DFT results

DFT-HSE06 run on Cs2HfO3 [Cmcm, no. 63] finished: calculated least direct gap = 4.65 eV
Boltzmann equation in PET-OMat, on a structure that the potential relaxed and DFT didn't run on AgNdTe2 [P212121, no. 19], temperature: 300 finished: mean lattice thermal conductivity at 300 K by the Boltzmann equation in a learned potential = 0.62 W/(m K), lattice thermal conductivity in its best direction at 300 K by the Boltzmann equation in a learned potential = 0.67 W/(m K), lattice thermal conductivity in its worst direction at 300 K by the Boltzmann equation in a learned potential = 0.58 W/(m K), ratio of the best direction's lattice thermal conductivity to the worst's at 300 K by the Boltzmann equation in a learned potential = 1.15, mean lattice thermal conductivity with one isotope of each element at 300 K by the Boltzmann equation in a learned potential = 0.62 W/(m K), mean width of the phonons, as a share of their frequency, at 300 K by the Boltzmann equation in a learned potential = 6.4 %
DFT-r2SCAN run on Zr2CdN [P63/mmc, no. 194] finished: density = 7.31 g/cm³, energy above competing phases = -4 meV/atom, cohesive energy = 5.39 eV/atom, states at Fermi level = 0.37 per eV per atom
DFT-HSE06 run on SbOBr [Pcca] finished: calculated least direct gap = 3.38 eV
DFT-r2SCAN run on hexagonal sodium antimonide finished: calculated Kane energy of the transition across the least direct gap = 4.78 eV, calculated height of the onset of absorption above the band gap = 0.08 eV
DFT-HSE06 run on wurtzite BP [P63mc] finished: calculated band gap = 1.70 eV [experiment: BP (F-43m): band gap = 2.1 eV]
r²SCAN+rVV10 run on ScNiAs [P-62m, no. 189] finished: volume = 15.0 Å³ per atom
optB86b-vdW run on Ba2AlSi3 [Cm, no. 8] finished: net magnetic moment = 0.00 μB per atom
r²SCAN+rVV10 run on NaAsF6 (sodium hexafluoroarsenate) [R-3, no. 148] finished: net magnetic moment = 0.00 μB per atom
r²SCAN+rVV10 run on Ge7Se6Br2 [R3m, no. 160] finished: net magnetic moment = 0.00 μB per atom
DFT-HSE06 run on Sr3Cd6Sb4P2 [C2/m, no. 12] finished: calculated least direct gap = 0.96 eV
the Wannier-Mott model (on r²SCAN's masses and permittivity) run on KLi2P [Pmmn, no. 59] finished: radius of the exciton by the Wannier-Mott model = 12.6 Å, binding energy of the exciton by the Wannier-Mott model = 0.114 eV